{"compound": "NiGeP", "space_group": "P2_1/c, monoclinic", "system": "(20-1) facet, spin polarization neglected", "method": "DFT-r2SCAN", "surface energy per unit area [J/m^2]": 1.13}
{"compound": "CdRbGe", "space_group": "P2_1/c, monoclinic", "system": "(10-1) facet", "method": "DFT-r2SCAN", "surface energy per unit area [J/m^2]": 0.28}
{"compound": "CuBe2GaTe4", "space_group": "I-4", "method": "DFT-r2SCAN", "mass per unit volume [g/cm³]": 5.53, "decomposition energy (negative if stable) [meV atom⁻¹]": 14, "E_coh [eV per atom]": 3.32}
{"compound": "M-TaYO4", "space_group": "C2/c, monoclinic", "expt.": "band gap 5.0 eV (transmittance)", "method": "DFT-HSE06", "computed smallest valence-to-conduction band separation at the same k-point [eV]": 5.91}
{"compound": "Rb3NbO8", "space_group": "I-42m, tetragonal", "method": "r²SCAN+rVV10", "particle elongation (Gibbs–Wulff construction)": 1, "flatness of the Wulff construction": 1.09, "proportion of the equilibrium particle surface occupied by the dominant facet type [%]": 53, "mean surface energy of the equilibrium morphology [J/m^2]": 0.46, "formation energy of a 5-nanometer particle [eV per atom]": -1.522, "particle sphericity from the Wulff construction": 0.94}
{"compound": "wurtzite BeO", "space_group": "P6_3mc, hexagonal", "expt.": "density 3 g/cm³ (alpha, hexagonal), cohesive energy 1175 kJ/mol (atomization energy of the solid, per formula unit)", "method": "DFT-r2SCAN", "mass per unit volume [g/cm³]": 3.03, "decomposition energy (negative if stable) [meV atom⁻¹]": -2964, "E_coh [eV per atom]": 6.30}
{"compound": "BeCdS2", "space_group": "Pna2_1, orthorhombic", "method": "DFT-HSE06", "computed smallest valence-to-conduction band separation at the same k-point [eV]": 3.60}
{"compound": "Ti2CrO6", "space_group": "C2/m, monoclinic", "method": "r²SCAN+U", "remark": "the magnetic order is undecided", "max. atomic moment [Bohr magnetons]": 1.74, "saturation magnetisation μ_0M_s [T]": 0.24, "energy change from FM to the most stable non-FM ordering [meV per magnetic atom]": 0.0}
{"compound": "W3Gd2O12", "space_group": "Pbcn, orthorhombic", "method": "DFT-r2SCAN", "computed bandgap [eV]": 5.10}
{"compound": "AlMoRu2", "space_group": "Fm-3m, cubic", "system": "(111) facet", "method": "DFT-r2SCAN", "work function φ [eV]": 4.50}
{"compound": "V2O3", "space_group": "Ibca, orthorhombic", "system": "(111) facet", "method": "r²SCAN+U", "Ead of NH3 on a metal(loid) cation [eV]": -1.12}
{"compound": "HfCu2Se3", "space_group": "C2/m, monoclinic", "method": "DFT-r2SCAN", "total magnetic moment per atom [μB/atom]": 0.00}
{"compound": "AlLaGe", "space_group": "I4_1md, tetragonal", "method": "r²SCAN+rVV10", "mass per unit volume [g/cm³]": 5.66, "decomposition energy (negative if stable) [meV atom⁻¹]": -69, "E_coh [eV per atom]": 4.83, "DOS at the Fermi level [per eV per atom]": 0.11}
{"compound": "PF5", "space_group": "P63/mmc", "method": "r²SCAN+rVV10", "mass per unit volume [g/cm³]": 2.80, "decomposition energy (negative if stable) [meV atom⁻¹]": -901, "E_coh [eV per atom]": 4.16}
{"compound": "2H-NbTe2", "expt.": "NbTe2 (C2/m): volume 26.20 Å³/atom (diffraction)", "method": "r²SCAN+rVV10", "volume per atom [Å^3/atom]": 27.4}
{"compound": "ZrAs", "space_group": "I41md", "method": "DFT-r2SCAN", "heat of formation [eV per atom]": -1.20}
{"compound": "Sr7Pd4", "space_group": "C2/m", "system": "(001) surface", "method": "RPBE", "adsorption energy of atomic oxygen at the GGA-RPBE level [eV]": -1.68, "adsorption energy of atomic carbon at the GGA-RPBE level [eV]": 3.24, "difference in energy of adsorption (C minus O) at the GGA-RPBE level [eV]": 4.916}
{"compound": "ordered YTe0.2Se0.8", "space_group": "R-3m, rhombohedral", "method": "r²SCAN+rVV10", "heat of formation [eV per atom]": -1.94}
{"compound": "SrCuTe2", "space_group": "P21/c", "method": "DFT-r2SCAN", "total magnetic moment per atom [μB/atom]": 0.00}
{"compound": "MnCaB2O5", "space_group": "P2_1/c, monoclinic", "system": "neutral oxygen vacancy, O-rich chemical potentials", "method": "r²SCAN+U", "E_form [eV]": 6.07}
{"compound": "ordered Mg0.25Cd0.75Se", "space_group": "P-43m, cubic", "system": "start: r²SCAN", "method": "G0W0 from r²SCAN", "smallest direct energy gap from single-shot GW with r²SCAN orbitals and eigenvalues [eV]": 2.38, "G₀W₀/r²SCAN gap difference Eg(direct) − Eg(fundamental) [eV]": 0.00}
{"compound": "GaAg4Mg3", "space_group": "R-3m, rhombohedral", "method": "DFT-r2SCAN", "mass per unit volume [g/cm³]": 6.82, "decomposition energy (negative if stable) [meV atom⁻¹]": 8, "E_coh [eV per atom]": 2.59, "DOS at the Fermi level [per eV per atom]": 0.24}
{"compound": "RuMg7Li8Rb8O16", "space_group": "Cm, monoclinic", "method": "DFT-r2SCAN", "max. atomic moment [Bohr magnetons]": 2.07, "saturation magnetisation μ_0M_s [T]": 0.00, "energy change from FM to the most stable non-FM ordering [meV per magnetic atom]": -3}
{"compound": "Al8NiHo2", "space_group": "P4/mmm, tetragonal", "method": "DFT-r2SCAN", "heat of formation [eV per atom]": -0.48}